When CaYIr2Ga in Imm2 (+3% shear strain between [001] and [100]) is calculated with GGA-PBEsol, the lowest ω_opt(Γ) (< 0 if imaginary) is 88.72 1/cm. We ran PET-MAD-S 1.6 (machine-learned potential) on Pb2CdS3 in Immm, no. 71 (+1.5% (001) biaxial strain) and found that its lowest ω_opt(Γ) (< 0 if imaginary) is -49.29 1/cm. When Ga5AlN6 in Pmm2, no. 25 is calculated with TASK, the computed band-gap energy is 3.13 eV. We ran HSE on LuAuO2 in P6_3/mmc, no. 194 and found that its computed smallest direct gap is 3.579 eV, its arithmetic mean of the Voigt and Reuss shear moduli is 36.37 GPa, its isotropic Young's modulus in the Voigt–Reuss–Hill (VRH) scheme is 99.79 GPa, its second-order elastic constant C11 is 189.4 GPa, its second-order elastic constant C12 is 64.62 GPa and its second-order elastic constant C13 is 99.27 GPa. We ran r²SCAN on Sr2Ga3Al5 in P-4m2 and found that its length of lattice vector a is 4.416 angstrom, its lattice constant c is 11.02 angstrom, its calculated density is 4.013 g/cc and its mean nearest-neighbor separation is 2.760 angstrom. When RbAu3Te2 in P-3m1, no. 164 is calculated with M06-2X, the computed smallest direct gap is 5.046 eV. We ran rVV10+SOC on SnPb3Te4 in Pm-3m and found that its aggregate shear-wave velocity VS is 1.745 km/s and its elastic Debye temperature θD is 176.2 K. We ran GGA-PBEsol on Ba3Ca in Fm-3m, no. 225 and found that its intrinsic resistivity at 300 K is 102.3 μΩ cm. We ran MACE-MPA-0 (machine-learned potential) on WMoVCrC2 in P4mm, no. 99 and found that its lowest ω_opt(Γ) (< 0 if imaginary) is 103.3 1/cm. When SnGe4C in P3m1, no. 156 is calculated with PET-OMAD-S (machine-learned potential), the V/N is 20.7 Å^3/atom. We ran GGA-PBEsol on C40 CrSi2 in P6222 (at 15 GPa) and found that its V/N is 10.9 Å^3/atom. As measured, CrSi2 (P6422) at ambient pressure has a volume of 12.02 Å³/atom (diffraction). We ran DFT-LDA on Pd3In2 in I4/mmm and found that its computed band-gap energy is 0.00 eV. When Ba4C3F in Pm-3m is calculated with SevenNet-0 (machine-learned potential) (remark: doubtful: the cell is unstable against strain in DFT), the polycrystalline longitudinal sound velocity is 3.820 km/s, the aggregate shear-wave velocity VS is 1.933 km/s and the elastic Debye temperature θD is 217.9 K. We ran GGA-PBEsol on InAl2PAs2 in Immm and found that its length of lattice vector a is 3.667 angstrom, its b lattice parameter is 5.290 angstrom, its lattice constant c is 11.62 angstrom, its calculated density is 5.151 g/cc and its mean nearest-neighbor separation is 2.594 angstrom. We ran HSE on Sr2Hf3O8 in C2/m, no. 12 (under 3 GPa pressure) and found that its computed band-gap energy is 5.96 eV. We ran HSE06+D3(BJ) on CaI2 in R-3m, no. 166 and found that its computed smallest direct gap is 5.211 eV.